Computed values

Within DFT-PBEsol, DyHS (space group P-6m2, hexagonal) is found to have an E_f of -1.56 eV atom⁻¹.

Within DFT-r2SCAN, ordered HgBe2S1.5Se1.5 (space group P3m1, trigonal) is found to have a hole conductivity effective mass (directional harmonic mean) of 0.703 mₑ.

InNa4ScTe8Y2 (space group C2/m, monoclinic) was studied in r²SCAN-L (remark: doubtful: it includes the strain energy of another functional's geometry), where its E_f equals -1.26 eV atom⁻¹.

CLa2Mn2Si2 (space group C2/m, monoclinic) was studied in TM (remark: doubtful: the average over energy may be far from the value at the Fermi level itself, and can even change the other way), where its DOS within ~0.2 eV of EF equals 0.846 states/eV per atom.

Within mBJ, filled β-cristobalite-type CsN2Ta is found to have a median optical transition energy E_med of 6.242 eV.

Within optB88-vdW, PbV3 (space group Cmcm, orthorhombic) is found to have a volume of 16.9 Å³/atom. In the lab, PbV3 (Pm-3n) shows a volume of 15.04 Å³/atom (diffraction).

Within DFT-r2SCAN, Ag3TlZrS4 (space group P-43m) is found to have an elastic stiffness constant C44 of 1.15 GPa, a Poisson's ratio (Voigt–Reuss–Hill average) of 0.439, an aggregate compressional wave velocity VP of 2.911 km/s, a polycrystalline transverse sound velocity of 0.963 km/s and an elastic Debye temperature θD of 108.2 K.

F6MgV (space group C2/m, monoclinic) (biaxially strained by +1% in the (100) plane) was studied in r²SCAN+D3(BJ), where its largest on-site spin moment equals 0.837 Bohr magnetons.